r2SCAN meta-GGA gives trigonal Ag2GaAlO4 (P-3m1) a mean linear expansion coefficient α at 100 K of 3.3 ppm/K, a mean linear expansion coefficient α at 200 K of 6.4 ppm/K, a mean linear expansion coefficient α at room temperature of 8.1 ppm/K, a mean linear expansion coefficient α at 400 K of 9.0 ppm/K, a mean linear expansion coefficient α at 500 K of 9.5 ppm/K and a mean linear expansion coefficient α at 700 K of 10.0 ppm/K.

r2SCAN meta-GGA gives Li2CdGeO4 (Pmn21) a mean linear expansion coefficient α at 200 K of 6.8 ppm/K, a mean linear expansion coefficient α at room temperature of 9.9 ppm/K, a mean linear expansion coefficient α at 400 K of 11.4 ppm/K, a mean linear expansion coefficient α at 500 K of 12.3 ppm/K, a mean linear expansion coefficient α at 700 K of 13.1 ppm/K and a mean linear expansion coefficient α at 1000 K of 13.6 ppm/K.

r2SCAN meta-GGA predicts that rhombohedral La4Ti3O12 (R-3) has a mean linear expansion coefficient α at 100 K of 6.0 ppm/K, a mean linear expansion coefficient α at 200 K of 9.1 ppm/K, a mean linear expansion coefficient α at room temperature of 10.5 ppm/K, a mean linear expansion coefficient α at 400 K of 11.2 ppm/K, a mean linear expansion coefficient α at 500 K of 11.5 ppm/K and a mean linear expansion coefficient α at 700 K of 11.9 ppm/K.

r2SCAN meta-GGA gives alpha-cristobalite SiO2 (P41212) a mean linear expansion coefficient α at 200 K of 7.3 ppm/K, a mean linear expansion coefficient α at room temperature of 10.1 ppm/K, a mean linear expansion coefficient α at 400 K of 11.6 ppm/K, a mean linear expansion coefficient α at 500 K of 12.5 ppm/K and a mean linear expansion coefficient α at 700 K of 13.3 ppm/K. When SiO2 (P41212) is measured, the linear thermal expansion coefficient is 12.5 10⁻⁶/K (α-cristobalite, 293 to 373 K).

r2SCAN+rVV10 gives tetragonal ordered Cd0.5Zn0.5Te (P-4m2) a mean linear expansion coefficient α at 100 K of 4.3 ppm/K, a mean linear expansion coefficient α at 200 K of 6.5 ppm/K, a mean linear expansion coefficient α at room temperature of 7.1 ppm/K, a mean linear expansion coefficient α at 400 K of 7.2 ppm/K, a mean linear expansion coefficient α at 500 K of 7.3 ppm/K and a mean linear expansion coefficient α at 700 K of 7.4 ppm/K.

r2SCAN meta-GGA gives hP12-tungsten diboride a mean linear expansion coefficient α at 100 K of 1.8 ppm/K, a mean linear expansion coefficient α at 200 K of 3.5 ppm/K, a mean linear expansion coefficient α at room temperature of 4.8 ppm/K, a mean linear expansion coefficient α at 400 K of 5.6 ppm/K, a mean linear expansion coefficient α at 500 K of 6.1 ppm/K and a mean linear expansion coefficient α at 700 K of 6.6 ppm/K. Experiment gives it a linear thermal expansion coefficient of 3.6 10⁻⁶/K (in the basal plane, 300 K, high-temperature X-ray powder diffraction).